Calculated properties

As measured, Pd (Fm-3m) has a = 3.89 Å (cubic).
Q: What does B3LYP give for Pd?
A: The lattice parameter along the a axis is 3.991 Å.

Experimentally, Y2Mo4O15 (P21/c) has a band gap of 3.5 eV (monoclinic, powder, UV-vis diffuse reflectance).
Q: What does HISS give for Y2Mo4O15 (space group P21/c) (on the r2SCAN structure)?
A: The calculated E_gap is 5.50 eV.

In experiments on BeO (P63mc), the highest zone-centre phonon is 1097 cm⁻¹ (bromellite, Raman).
Task: estimate the r2SCAN+D3 result for alpha-BeO (remark: without LO-TO splitting).
Answer: maximum zone-center phonon frequency (no LO-TO splitting) 905 cm^-1

In experiments on ScPt (Pm-3m), the volume is 17.48 Å³/atom (diffraction).
Task: estimate the RPBE result for B2 ScPt (space group Pm-3m).
Answer: V/N 18.5 Å3/atom

Task: estimate the GGA-PBEsol result for platinum boride (Pt2B) (space group P6_3/mmc, no. 194).
Answer: heat of formation -0.20 eV per atom

As measured, RuO2 (Pa-3) has a = 4.859 Å (time-of-flight neutron powder diffraction).
Q: What does HSE06+D3 give for pyrite-type RuO2?
A: The lattice parameter along the a axis is 4.821 Å.

Experiment gives HgGa2S4 (I-4) a volume of 22.21 Å³/atom (diffraction).
Task: estimate the HSE result for defect chalcopyrite HgGa2S4.
Answer: V/N 23.1 Å3/atom

When SrZrO3 (Pnma) is measured, the formation enthalpy is -1768 kJ/mol (orthorhombic perovskite, powder, 298.15 K, emf third-law analysis combined with binary oxide data).
Q: What does r²SCAN give for orthorhombic perovskite SrZrO3 (space group Pnma, no. 62)?
A: The heat of formation is -3.60 eV per atom.

In the lab, IrO2 (P42/mnm) shows a volume of 10.68 Å³/atom (diffraction).
Task: estimate the GGA-PBE result for iridium oxide (IrO2) (space group P4_2/mnm, no. 136).
Answer: V/N 10.9 Å3/atom

As measured, Ba3Ho2P4S16 (Pbcn) has a volume of 24.58 Å³/atom (293 K, diffraction).
Task: estimate the MS2 result for Ba3Ho2P4S16 (space group Pbcn, no. 60).
Answer: V/N 25.2 Å3/atom

Measurements on NaBiO3 (R-3) find a = 5.567, c = 15.989 Å (neutron powder diffraction).
Q: What does optB86b-vdW give for ilmenite NaBiO3?
A: The lattice parameter along the a axis is 5.636 Å and the unit-cell edge length c is 15.918 Å.

In the lab, Dy2O3 (Ia-3) shows a = 10.65 Å (D5_3 (bixbyite type), diffraction).
Q: What does PBE0 give for Dy2O3 (space group Ia-3)?
A: The lattice parameter along the a axis is 10.598 Å.